Computed values

Q: What does rev-vdW-DF2 give for monoclinic InSc5N6 [Cm, no. 8] (remark: doubtful: it includes the strain energy of another functional's geometry)?
A: The ΔEf is -1.63 eV per atom.

Task: estimate the r²SCAN result for orthorhombic WMoPtSi3 [Amm2, no. 38].
Answer: mean density of states in a window of roughly ±0.2 eV centred on EF 0.655 states/eV per atom

Q: What does PBEsol give for Fe3Sb [Pm-3m]?
A: The ΘD (elastic) is 329.0 K.

Q: What does Tersoff (force field) give for diamond cubic silicon?
A: The bulk elastic modulus is 98 GPa.
In experiments on it, the bulk modulus is 99 GPa (experimental reference value).

Task: estimate the PBE0 result for rhombohedral InGaO3 [R3c, no. 161] (biaxial ε∥ = +0.8%, (0001) plane).
Answer: computed direct band gap 4.083 eV
Measurements on unstrained InGaO3 (β-Ga2O3 type, C2/m) find a band gap of 3.3 eV (approximate).

Task: estimate the r²SCANh result for rhombohedral PbAl2ZrO6 [R32, no. 155] (at the lattice parameters of BaAl2ZrO6).
Answer: computed direct band gap 4.052 eV

Q: What does PET-OMat-S (machine-learned potential) give for orthorhombic titanium trialuminide (TiAl3) [Cmmm, no. 65]?
A: The lowest Γ-point phonon frequency excluding acoustic modes (imaginary reported as negative) is 164.1 cm⁻¹.

Task: estimate the MACE-MPA-0 (machine-learned potential) result for wurtzite gallium arsenide [P63mc, no. 186] (biaxial ε∥ = +2%, (10-10) plane).
Answer: average volume per atom 24.3 A^3/atom
As measured, unstrained GaAs (F-43m) has a volume of 22.59 Å³/atom (diffraction).

Task: estimate the r²SCAN result for cubic NiCo2Se4 [Fd-3m, no. 227].
Answer: mean density of states in a window of roughly ±0.4 eV centred on EF 0.512 states/eV per atom

Q: What does MACE-MPA-0 (machine-learned potential) give for tetragonal Ta2S5 [I4/mmm, no. 139] (external pressure of 3 GPa)?
A: The average volume per atom is 33.0 A^3/atom.

Task: estimate the PET-OMat-S (machine-learned potential) result for A15 Mo3Al [Pm-3n, no. 223].
Answer: lowest Γ-point phonon frequency excluding acoustic modes (imaginary reported as negative) 145.8 cm⁻¹

Q: What does PBEsol give for tetragonal Ba2MnFeO6 [P4/mmm, no. 123]?
A: The average volume per atom is 11.7 A^3/atom.

Task: estimate the PET-OMAD-S+D3(BJ) (machine-learned potential) result for monoclinic Y2ScGaN4 [P2/m, no. 10].
Answer: GH 103.3 GPa, E_VRH 259.9 GPa, Poisson's ratio (Voigt–Reuss–Hill average) 0.258, longitudinal acoustic velocity (polycrystalline average) 7.263 km/s, polycrystalline transverse sound velocity 4.149 km/s and ΘD (elastic) 598.7 K

Q: What does PBEsol give for GaSb3SeTe5 [Imm2] (remark: doubtful)?
A: The mean density of states in a window of roughly ±0.2 eV centred on EF is 0.469 states/eV per atom.

Task: estimate the PBEsol result for orthorhombic Al2TeS [Fmmm, no. 69] (at the lattice parameters of Ga2TeS).
Answer: mean density of states in a window of roughly ±0.2 eV centred on EF 0.119 states/eV per atom

Q: What does PBE give for ScInO3 [R3c]?
A: The electron effective mass m* is 0.40 m_e.

Task: estimate the PBE result for tetragonal Ni2AlSb [P4mm, no. 99] (biaxial ε∥ = -3%, (100) plane).
Answer: average volume per atom 14.8 A^3/atom

Q: What does PBE give for orthorhombic indium niobate (InNbO4) [Cmmm, no. 65]?
A: The ΔEf is -2.20 eV per atom.

Task: estimate the MACE-MPA-0 (machine-learned potential) result for SnCu3Hf4O12 [Im-3].
Answer: longitudinal acoustic velocity (polycrystalline average) 6.054 km/s, polycrystalline transverse sound velocity 3.212 km/s and ΘD (elastic) 468.0 K

Task: estimate the PBE result for a sheet of Hf2SnS5Se.
Answer: electron affinity (EA) 5.50 eV

Task: estimate the PBE result for hexagonal silica (SiO2) [P6322, no. 182].
Answer: lattice parameter a 5.113 Å, lattice parameter c 8.629 Å, ρ_calc 2.043 g cm⁻³, average nearest-neighbour interatomic distance 1.620 Å, shortest O–neighbor distance in the first coordination shell 1.615 Å and d_max from O to its first coordination shell 1.624 Å
Measurements on SiO2 (P6322) find a = 5.01 Å (β-tridymite (intermediate)). Measurements on SiO2 (phase not stated) find a density of 2.65 g/cm³ (crystalline).

Q: What does PW91 give for beta-MnNi (remark: not the ground state)?
A: The mean density of states in a window of roughly ±0.4 eV centred on EF is 0.853 states/eV per atom and the maximum local spin moment is 3.366 μB.

Q: What does PET-OMat-S (machine-learned potential) give for monoclinic OsFe3B4 [Pm, no. 6]?
A: The GH is 108.5 GPa and the E_VRH is 282.5 GPa.

Task: estimate the PBE result for orthorhombic Na4Mn4PAs3 [Pmm2, no. 25].
Answer: mean density of states in a window of roughly ±0.4 eV centred on EF 0.583 states/eV per atom, spin polarization ratio near the Fermi energy -12.81 % and maximum local spin moment 1.778 μB